Computed values

Compound & Space group & System & Method & Result & experimental value \\
\hline
SrLaTiO$_4$ & Cmcm, #63 & - & r2SCAN meta-GGA & ρ$_{calc}$ 5.83 g/cm^3; D(E$_F$) 0.266 per eV per atom & - \\
Ti$_5$Si$_3$ (pentatitanium trisilicide) & I4/mcm, #140 & - & r2SCAN meta-GGA & formation energy -0.75 eV per atom & Ti5Si3 (P63/mcm): formation enthalpy = -580 kJ/mol (298 K) \\
NiAu$_2$GeO$_4$ & P2/m, #10 & - & r2SCAN+U & maximum magnetic moment on an individual atom 1.68 Bohr magnetons & - \\
SrF$_2$ (strontium fluoride) & P4$_2$/mnm, #136 & - & r2SCAN meta-GGA & magnetization M 0.00 μB/atom & - \\
BeBCN$_3$ & P2$_1$/m, #11 & - & r2SCAN meta-GGA & formation energy -0.87 eV per atom & - \\
Sc2HfO5 & Cmcm & - & GGA-PBE & magnetization M 0.00 μB/atom & - \\
KBe$_2$(BO$_3$)F$_2$ (KBBF) & R$\bar{3}$c, #167 & - & HSE06 hybrid DFT & calculated E$_g$ (direct) 8.13 eV & KBe2(BO3)F2 (R32): optical gap = 8.45 eV (UV absorption edge) \\
CeCo4B4 & P42/nmc & - & GGA-PBE & ρ$_{calc}$ 7.79 g/cm^3; signed distance to the hull of all other phases (positive above) 10 meV atom⁻¹; cohesive energy (E$_{coh}$) 5.96 eV per atom; D(E$_F$) 0.78 per eV per atom & - \\
K$_3$ReH$_6$ & Fm$\bar{3}$m, #225 & - & r2SCAN meta-GGA & ρ$_{calc}$ 3.30 g/cm^3; signed distance to the hull of all other phases (positive above) 160 meV atom⁻¹; cohesive energy (E$_{coh}$) 2.55 eV per atom & - \\
Ba$_3$Ti$_3$O$_6$(BO$_3$)$_2$ & P$\bar{6}$2m, #189 & - & GGA-PBE & ρ$_{calc}$ 4.88 g/cm^3; signed distance to the hull of all other phases (positive above) 27 meV atom⁻¹; cohesive energy (E$_{coh}$) 6.52 eV per atom & - \\
Cs$_2$CuTaS$_4$ & C2, #5 & - & an optimally tuned hybrid (PBE-based, with a spin-orbit correction) & calculated band gap indirectness (E$_{dir}$ − E$_g$) from the optimally tuned hybrid 0.26 eV & - \\
Rb$_5$AuSn$_4$ & Cc, #9 & - & r2SCAN meta-GGA & ρ$_{calc}$ 3.88 g/cm^3; signed distance to the hull of all other phases (positive above) 46 meV atom⁻¹; cohesive energy (E$_{coh}$) 2.34 eV per atom & - \\
Li$_2$TlVO$_4$ & I$\bar{4}$2m, #121 & - & r2SCAN+rVV10 & mean atomic volume 13.0 Å³ per atom & - \\
O3-potassium chromite & - & element: Cr & r2SCAN+U+V (U and V by linear response) & largest atomic magnetic moment from r²SCAN+U+V 2.53 Bohr magnetons & - \\
MoBe$_{12}$ & I4/mmm, #139 & - & r2SCAN meta-GGA & ρ$_{calc}$ 3.11 g/cm^3; signed distance to the hull of all other phases (positive above) -25 meV atom⁻¹; cohesive energy (E$_{coh}$) 4.07 eV per atom; D(E$_F$) 0.12 per eV per atom & density = 3 g/cm³ (ceramic, 298 K) \\
Cu$_3$ZnAsO$_8$ & R3m, #160 & - & r2SCAN meta-GGA & mean atomic volume 10.7 Å³ per atom & - \\
brownmillerite-type Sr$_2$Co$_2$O$_5$ & Ima2, #46 & - & r2SCAN+U & magnitude of the spin polarisation P at the Fermi energy 77 % & - \\
RuP$_4$ (ruthenium tetraphosphide) & C2/c, #15 & - & r2SCAN meta-GGA & magnetization M 0.00 μB/atom & - \\
chalcopyrite CaGeN$_2$ & - & - & r2SCAN meta-GGA & formation energy -0.80 eV per atom & - \\
Be$_2$Al$_2$Se$_5$ & C2, #5 & - & HSE06 hybrid DFT & calculated band-gap energy 3.30 eV & - \\
K$_3$N (potassium nitride) & P4/mmm, #123 & - & r2SCAN+rVV10 & formation energy 0.39 eV per atom & - \\
Cs3W2I9 & R3m & - & r2SCAN+rVV10 & maximum magnetic moment on an individual atom 1.46 Bohr magnetons; magnetic polarization J 0.00 T & - \\
MnVO4 & P21/c & - & r2SCAN+rVV10 & mean atomic volume 9.5 Å³ per atom & - \\
NdMg3 & P63/mmc & - & GGA-PBE & mean atomic volume 26.6 Å³ per atom & NdMg3 (Fm-3m): volume = 25.23 Å³/atom (diffraction) \\
TiMnCo3Sn2 & R3m & - & r2SCAN meta-GGA & mean atomic volume 15.1 Å³ per atom & - \\
Mn$_2$Mo$_2$O$_7$F$_2$ & Imm2, #44 & - & r2SCAN+U+rVV10 & magnetization M 0.00 μB/atom & - \\
WMoF$_6$ & P2$_1$/c, #14 & - & r2SCAN+U & ρ$_{calc}$ 5.75 g/cm^3 & - \\
Na$_2$NiFeO$_4$ & P2/m, #10 & - & HSE06 hybrid DFT & bandgap calculated with the HSE06 hybrid functional 0.98 eV & - \\
RbAgSc$_2$Se$_4$ & Cmcm, #63 & - & r2SCAN+rVV10 & mean atomic volume 24.7 Å³ per atom & - \\
Na$_2$GeTeO$_6$ & P2$_1$/c, #14 & - & r2SCAN meta-GGA & formation energy -1.57 eV per atom & - \\
SiBrCl2 & C2/m & - & r2SCAN+D4 & formation energy -1.19 eV per atom & - \\
Cs$_2$CdGeS$_4$ & C2, #5 & - & GGA-PBE & mean atomic volume 35.0 Å³ per atom & - \\